formula, space group, system, functional, remark, theoretical band gap [eV], experiment
TiPtS2Se2, P2/m, -, GW (G₀W₀@PBE), "doubtful: the step to a band edge, which was taken from another method's bands, may not hold here", 0.80, -
Sc3AlN4, No. 6, -, HSE06, -, 2.16, -
MoWS4, No. 187, (0001)-plane biaxial strain: -1%, HSE06, -, 1.37, "unstrained MoWS4 (alloy, P63/mmc): band gap 1.4 eV (photoluminescence at ambient conditions)"
Ga4AsSb3, Amm2, -, LDA, -, 0.00, "GaAs0.25Sb0.75 (alloy, F-43m): band gap 0.68 eV (polycrystal, 300 K, optical)"
LiAlPBr, R3m, -, PBEsol, -, 0.00, -
LaTiO2Se, No. 123, same cell size and shape as LaTiO2S, LAK, -, 0.00, -
PdCo3Ge4, No. 6, -, LDA, -, 0.00, -
K2PtH4, I4/mmm, -, HSE06@PBE, -, 3.82, -
Ba2BiSbO6, Fm-3m, +2.4% biaxial strain in the (001) plane, GLLB-SC, -, 3.02, -
cubic BaZrO3, -, -, HSE06, -, 4.63, "band gap 4.93 eV (powder, diffuse reflectance)"
CsSrF3, No. 221, -, HSEsol, -, 8.51, -
Sc2O3, C2/m, -, LDA, -, 4.01, Sc2O3 (Ia-3): band gap 6.0 eV (approximate)
TiCu, Amm2, -1% uniaxial strain along [100], LDA, -, 0.00, -
Ga4Al4P3As5, No. 6, -1.6% uniaxial strain parallel to [010], HSE06@PBE, -, 1.84, -
hexagonal InGaO3, No. 194, -, HSE06@PBE, -, 3.13, "InGaO3 (β-Ga2O3 type, C2/m): band gap 3.3 eV (approximate)"
BaSrTi2O6, P4/mmm, -, HSE06, -, 3.14, "Ba0.5Sr0.5TiO3 (alloy, Pm-3m): optical gap 3.96 eV (film)"